Formula, Space group, expt., Functional, Remark, Result
MgCd₂HgS₄, Pm, -, rSCAN, -, hole effective mass mh* harmonically averaged over directions 0.445 m0
Zn₂ScPd₃, P4/mmm, -, r²SCAN, doubtful, c-axis Drude plasma frequency 2.907 eV; ρλ product along [001] 36.67 10⁻¹⁶ Ω m²
rhombohedral BiFeO3, R3c, "BiFeO3 (perovskite): saturation moment per atom 0.01 μB (in a saturating field, 5 K, weak ferromagnetism of canted antiferromagnet, epitaxial film, SQUID magnetometry)", LAK, -, total magnetic moment per atom 0.00 Bohr magnetons per atom
FeB₂, P6/mmm, volume 8.12 Å³/atom (diffraction), rVV10, -, mean atomic volume 7.3 Å³/atom